Calculated properties

Formula & Symmetry & Case & Theory & Remark & Result & measured \\
\hline
C$_{14}$H$_{3}$F$_{4}$ & P$\bar{6}$, #174 & compare: mixture & DFT-PBEsol & - & V$_{PBEsol}$ 10.04 Å³/atom; E$_{form}$ at the PBEsol level -0.536 eV/atom & - \\
B$_{6}$Dy$_{2}$Ni$_{3}$ & Cmmm, #65 & compare: mixture & DFT-PBEsol & 4f levels left out & V$_{PBEsol}$ 10.24 Å³/atom; E$_{form}$ at the PBEsol level -0.619 eV/atom & - \\
In$_{5}$NiPd$_{4}$ & P4/mmm, #123 & compare: mixture & DFT-PBEsol & - & V$_{PBEsol}$ 16.67 Å³/atom; E$_{form}$ at the PBEsol level -0.449 eV/atom & - \\
Sr7LaPt2 & C2 & compare: mixture & DFT-PBEsol & - & V$_{PBEsol}$ 42.54 Å³/atom; E$_{form}$ at the PBEsol level -0.397 eV/atom & - \\
L11 CoPt & - & compare: mixture & DFT-PBEsol & - & V$_{PBEsol}$ 13.07 Å³/atom; E$_{form}$ at the PBEsol level -0.013 eV/atom; largest magnetic moment on any atom in GGA-PBEsol 1.89 μ_B & CoPt (P4/mmm): volume = 13.34 Å³/atom (diffraction), formation enthalpy = -26.8 kJ/mol (ordered) \\